| Compound | Symmetry | System | measured | Method | Remark | Result |
|---|---|---|---|---|---|---|
| rhombohedral Cd2Fe3Si | No. 166 | +2.4% biaxial (0001) strain at constant perpendicular cell length | - | mBEEF | - | calculated band-gap energy 0.00 eV |
| ZrCoAs | F-43m | +2.4% biaxial strain in the (001) plane | - | DFT-HSE06 | - | calculated smallest valence-to-conduction band gap at the same k-point 2.390 eV; energy relative to the unstrained structure 18.40 meV/atom; mean in-plane normal stress in the tension-positive convention 7.559 GPa |
| Zn6SeTe5 | P-4m2 | - | - | Stillinger-Weber (force field) | - | elastic constant C44 26.72 GPa; Poisson's ratio from the Hill-averaged bulk and shear moduli 0.324; longitudinal wave speed c_L in a polycrystal 3.967 km/s; aggregate shear-wave velocity V_S 2.022 km/s; elastic-constant Debye temperature T_D 223.8 K |
| triclinic CuSeO3 | No. 2 | at 6 GPa | CuSeO3 (monoclinic, P21/c) at ambient pressure: ordered moment = 0.73 μB (for Cu, 1.5 K, neutron diffraction) | rVV10 | not the ground state | largest atomic spin magnetic moment 0.594 Bohr magnetons |